formula	symmetry	case	theory	remark	result	observed
Ta2S5	Cmmm	-	HSE06	-	DOS near E_F (about ±0.2 eV) 0.241 states/eV per atom	-
cubic perovskite BaSiO3	Pm-3m	-	r2SCAN	-	CBM effective mass 0.25 m0	-
LaPtAs	I41md	-	r2SCAN	-	DOS near E_F (about ±0.2 eV) 0.412 states/eV per atom	-
Mg2La2Ag2Si3Ge	C2	-	r²SCAN+SOC	-	volume per atom 21 Å^3/atom	-
WPd2	Immm	(001) plane strained biaxially by +1%	PET-MAD-S 1.6 (machine-learned potential)	-	E(ε) − E(0) 4.328 meV per atom; half-trace of the in-plane stress tensor (compression negative) 4.536 GPa	-
Sr2SnO4	Cmce	-1% biaxial strain in the (100) plane	mBEEF	-	E(ε) − E(0) 2.196 meV per atom; half-trace of the in-plane stress tensor (compression negative) -2.424 GPa	-
Ge5SnS5Te	P3m1	(0001) plane strained biaxially by -3.6%	rVV10	doubtful	E(ε) − E(0) 9.969 meV per atom	-
Y2Co2RhPb	C2/m	-	LDA (VWN)	-	net magnetic moment μ 0.1 μ_B/atom	-
NiIn2SnBi	P3m1	-	r2SCAN	without LO-TO splitting	highest-frequency Γ mode without LO–TO splitting 184 1/cm	-
Sn2Cd3Se2Te3	R3m	-	AM05	-	DOS near E_F (about ±0.2 eV) 0.185 states/eV per atom	-
ZrPd2O6	P-31m	-	r²SCAN+rVV10	-	heat of formation -1.6 eV per atom	-
LaCo2SiGe	I4mm	-	MS-PBEl	doubtful: it includes the strain energy of another functional's geometry	energy relative to the composition-weighted average of LaCo2Ge2 and LaCo2Si2 in their I4/mmm forms -0.332 meV per atom	-
ottemannite (tin sesquisulfide)	-	uniaxially strained by +0.5% along [010]	HSE06	-	unit cell dimension a 9.236 Å; b-axis lattice constant 3.760 Å; c lattice constant 14.57 Å; crystallographic density D_x 4.378 g/cm3; average nearest-neighbour interatomic distance 2.552 Å; min. S–1NN distance 2.508 Å	Sn2S3 (Pnma): a = 8.864, b = 3.747, c = 14.02 Å (diffraction, on the paper's own axes); unstrained Sn2S3 (ottemannite, Pnma): density = 4.806 g/cm³ (calculated from X-ray cell)
ZnPbP2	I-42d	+3% (001) biaxial strain, out-of-plane dimension fixed	PET-OMat-S+D3(BJ) (machine-learned potential)	-	E(ε) − E(0) 17.24 meV per atom; half-trace of the in-plane stress tensor (compression negative) 3.630 GPa	-
CdZn2Te3	Cc	+1.5% (001) biaxial strain, out-of-plane dimension fixed	PBEsol	doubtful	static dielectric constant 12	-
Na4AgF4Br	Cm	-	PBEsol	-	volume per atom 16 Å^3/atom	-
Heusler HfPd2Sn	-	(001) plane strained biaxially by -0.8%	BEEF-vdW	-	DOS near E_F (about ±0.2 eV) 0.410 states/eV per atom; average band velocity magnitude at E_F 5.120 10⁵ m/s; E(ε) − E(0) -0.327 meV per atom; half-trace of the in-plane stress tensor (compression negative) 0.225 GPa	-
Li5InO4	P2/m	-	PBEsol	-	static dielectric constant 15	-
ordered Ge0.2Si0.8C	I-4	-	r2SCAN	-	heat of formation -0.2 eV per atom	-
PtSi2	Pnnm	-	TM	-	heat of formation -0.5 eV per atom	-
Hf4NiSi	I422	-	HSE06	-	theoretical band gap E_g 0.0 eV	-
Cd3Hg3S2Se4	P3m1	-	PET-OMat-S (machine-learned potential)	without LO-TO splitting	highest-frequency Γ mode without LO–TO splitting 259 1/cm	-
In4NP2Bi	Pmm2	-	PBEsol	-	heat of formation 0.1 eV per atom	-
SrLa2SnO6	R3	-	PBEsol	doubtful	hole effective mass (harmonic mean over directions) 1.672 m0	-